DFT results

Formula; Symmetry; Case; Method; Computed smallest direct gap [eV]; measured
β-cristobalite SiO2; I-42d; -1.5% biaxial strain in the (110) plane; GGA-PBEsol; 5.961; unstrained SiO2 (P42/mnm): optical gap = 8.75 eV (single crystal, 290 K, optical absorption threshold)